Computed values

Task: estimate the DFT-LDA result for InAlP2 in P-4m2.
Answer: volume 22.2 Å³/atom

Q: What does PET-MAD-S 1.6 (machine-learned potential) give for ZnGeN2 (zinc germanium dinitride) in R-3m, No. 166 (remark: without LO-TO splitting)?
A: The top optical phonon is 674 cm-1.
In experiments on ZnGeN2 (Pna21), the highest zone-centre phonon is 785.9 cm⁻¹ (single crystal, polarized micro-Raman).

Task: estimate the DFT (PBEsol) result for IrO2 (iridium(IV) oxide) in P4_2/mnm, No. 136 (remark: without LO-TO splitting).
Answer: top optical phonon 758 cm-1
As measured, IrO2 (P42/mnm) has a highest zone-centre phonon of 752 cm⁻¹ (rutile, A1g, highest of Raman-active modes only, Raman scattering).

Q: What does WC give for GeP3 (germanium triphosphide) in R-3m, No. 166?
A: The volume is 17.5 Å³/atom.
Measurements on GeP3 (R-3m) find a volume of 17.81 Å³/atom (diffraction).

Task: estimate the DFT (PBEsol) result for Na5Mg in P-62m.
Answer: density 1.189 g/cm³, mean distance to the nearest neighbour 3.502 Å, lattice constant a 6.191 Å, lattice constant c 5.860 Å, mean distance from Na to its 12 nearest neighbours 3.584 Å and mean distance from Mg to its 12 nearest neighbours 3.557 Å

Q: What does PBE0@PBE give for cubic dirubidium telluride?
A: The calculated smallest direct gap is 3.642 eV.

Q: What does r2SCAN meta-GGA give for Cu in Fm-3m?
A: The phonon-limited resistivity at 300 K is 1.7 μΩ cm.
In experiments on Cu (Fm-3m), the resistivity is 1.72 μΩ cm (fcc, 293 K).

Q: What does revTPSS give for B2NAs in P-4m2 (+1% biaxial strain in the (100) plane)?
A: The volume is 9.7 Å³/atom.